{"compound": "SiSe2", "space_group": "I-42d", "method": "DFT-PBEsol", "electron effective mass [m_e]": 0.51}
{"compound": "monoclinic indium aluminum gallium nitride (In₂AlGaN₄)", "space_group": "Pm", "system": "superlattice, 2/2 stacking", "method": "DFT-PBEsol", "volume [Å³ per atom]": 13.0}
{"compound": "hP12-tungsten diboride", "space_group": "P6₃/mmc", "method": "DFT-PBEsol", "formation enthalpy [eV atom⁻¹]": -0.38}
{"compound": "Ba2ZrPbO6", "space_group": "P4/mmm", "system": "1 + 1 superlattice", "method": "MACE-MPA-0 (machine-learned potential)", "Hill shear modulus [GPa]": 64.83, "E_Hill [GPa]": 164.6, "Poisson's ratio νH in the Hill approximation": 0.270, "longitudinal wave speed cL in a polycrystal [km/s]": 5.428, "polycrystalline transverse sound velocity [km/s]": 3.048, "Debye temperature (elastic) [K]": 401.4}
{"compound": "monoclinic Cd₃ZnS₂Se₂", "space_group": "Pm", "method": "Stillinger-Weber (force field)", "volume [Å³ per atom]": 25.0}
{"compound": "tetragonal zirconium chromium nitride (ZrCrN₂)", "space_group": "P4/mmm", "method": "PET-OMat-S (machine-learned potential)", "formation enthalpy [eV atom⁻¹]": -1.06}
{"compound": "hexagonal WMoSe₂S₂", "space_group": "P6̄m2", "system": "superlattice, 2/2 stacking", "method": "optB86b-vdW", "remark": "doubtful: it includes the strain energy of another functional's geometry", "formation enthalpy [eV atom⁻¹]": -0.79}
{"compound": "tetragonal zinc tin oxide (ZnSnO₂)", "space_group": "P4/nmm", "system": "superlattice, 4/4 stacking", "method": "PBE+D3(BJ)", "D_calc [g/cm³]": 5.988, "average nearest-neighbor distance [angstrom]": 2.107, "length of lattice vector a [angstrom]": 3.895, "unit cell dimension c [angstrom]": 15.80, "Sn–neighbour distance averaged over the 4 closest atoms [angstrom]": 2.254, "Zn–neighbour distance averaged over the 4 closest atoms [angstrom]": 2.017}
{"compound": "monoclinic scandium indium aluminum nitride (ScInAlN₃)", "space_group": "Cm", "method": "DFT-PBE", "formation enthalpy [eV atom⁻¹]": -0.96}
{"compound": "rhombohedral Cd₂ZnHgS₂Se₂", "space_group": "R3m", "system": "superlattice, 1/1 stacking", "method": "Stillinger-Weber (force field)", "bulk modulus [GPa]": 63}
{"compound": "In3Ga3P5As", "space_group": "Cm", "system": "2 + 2 superlattice", "method": "MACE-MPA-0+D3(BJ) (machine-learned potential)", "volume [Å³ per atom]": 23.5}
{"compound": "tetragonal Fe-Pd-Pt-Ni compound Fe₄PdPtNi₂", "space_group": "P4/mmm", "system": "superlattice, 1/1 stacking", "method": "EAM (force field)", "volume [Å³ per atom]": 12.1}
{"compound": "PtSSe", "system": "isolated sheet, bilayer, 180° twist, Se on top of Pt", "method": "PBE+D3(BJ)", "bilayer binding energy [J m⁻²]": 0.485}
{"compound": "SnBiSbTe4", "system": "sheet, two layers, parallel, Te over Sb", "method": "HSE06@PBE", "calculated VBM–CBM gap [eV]": 0.78}
{"compound": "rhombohedral Pt₃Pb₂TeS", "space_group": "R3m", "method": "DFT-PBE", "length of lattice vector a [angstrom]": 6.310, "unit cell dimension c [angstrom]": 14.51, "D_calc [g/cm³]": 11.54, "average nearest-neighbor distance [angstrom]": 2.563, "Pb–neighbour distance averaged over the 6 closest atoms [angstrom]": 3.090}
{"compound": "WSeTe", "system": "isolated sheet, bilayer, 0° twist, Te at the hollow site", "method": "hybrid DFT (HSE06)", "remark": "doubtful", "ionization energy [eV]": 5.67}
{"compound": "trigonal aluminum gallium phosphide (AlGa₂P₃)", "space_group": "P3m1", "method": "GFN1-xTB (tight binding)", "volume [Å³ per atom]": 22.1}
{"compound": "orthorhombic Sb₂SSeI₂", "space_group": "Pmn2₁", "method": "PBE+D3(BJ)", "volume [Å³ per atom]": 29.8}
{"compound": "monoclinic Na₄SiGeO₆", "space_group": "Cm", "system": "superlattice, 1/1 stacking", "method": "DFT-PBE", "calculated VBM–CBM gap [eV]": 3.69}
{"compound": "tetragonal Al₃PAs₂", "space_group": "I4̄m2", "method": "PBE+D3", "remark": "doubtful", "electron effective mass [m_e]": 0.33}
{"compound": "trigonal hafnium zirconium vanadium nitride (HfZrVN₃)", "space_group": "P3m1", "method": "DFT-PBE", "remark": "doubtful", "volume [Å³ per atom]": 10.9}
{"compound": "lead bismuth telluride (PbBi₂Te₄)", "system": "isolated sheet, 2L, θ = 180°, Te aligned over a deeper Te atom", "method": "r2SCAN+rVV10", "remark": "doubtful", "CBM depth below vacuum [eV]": 4.30}
{"compound": "hexagonal Mg-Cu-Sn compound MgCu₂Sn", "space_group": "P6₃/mmc", "method": "MACE-MPA-0 (machine-learned potential)", "formation enthalpy [eV atom⁻¹]": -0.09}
{"compound": "tetragonal Si₃CSn₂", "space_group": "I4̄m2", "method": "DFT-PBE", "density of states within about 0.4 eV of the Fermi energy [states/eV per atom]": 0.350}
{"compound": "trigonal PdBrCl", "space_group": "P3m1", "system": "superlattice, 3/3 stacking", "method": "rev-vdW-DF2", "formation enthalpy [eV atom⁻¹]": -0.37}
{"compound": "monoclinic In₂AlGaSb₂As₂", "space_group": "Pc", "system": "superlattice, 2/2 stacking", "method": "DFT-PBE", "remark": "doubtful: it includes the strain energy of another functional's geometry", "formation enthalpy [eV atom⁻¹]": -0.21}
{"compound": "TaP2", "space_group": "C2/m", "method": "DFT-PBE", "D_calc [g/cm³]": 8.361, "average nearest-neighbor distance [angstrom]": 2.467, "length of lattice vector a [angstrom]": 8.905, "lattice constant b [angstrom]": 3.292, "unit cell dimension c [angstrom]": 7.547, "interaxial angle β in the conventional cell [°]": 119.3, "lab value": "density 8.521 g/cm³ (X-ray), a = 8.869, b = 3.269, c = 7.499 Å (single crystal, single-crystal X-ray diffraction, on the paper's own axes)"}
{"compound": "Pd2SiGe", "space_group": "P21/c", "system": "2 + 2 superlattice", "method": "DFT-PBEsol", "volume [Å³ per atom]": 15.2}
{"compound": "orthorhombic titanium tantalum silicide (TiTaSi₄)", "space_group": "F222", "method": "DFT (r2SCAN)", "volume [Å³ per atom]": 14.2}
{"compound": "trigonal Al₃AsSb₂", "space_group": "P3m1", "method": "PBE+D3", "formation enthalpy [eV atom⁻¹]": -0.25}
{"compound": "gold indium selenide (AuInSe₂)", "system": "isolated sheet, bilayer, 180° twist, Au on top of Se", "method": "PBE+D3(BJ)", "remark": "doubtful: the k-mesh, or the interpolation on it, may be too coarse", "vacuum work function [eV]": 4.45}
{"compound": "Ti₂Te₂P", "system": "isolated sheet", "method": "r2SCAN+D3(BJ)", "density of states within about 0.2 eV of the Fermi energy [states/eV per atom]": 0.401}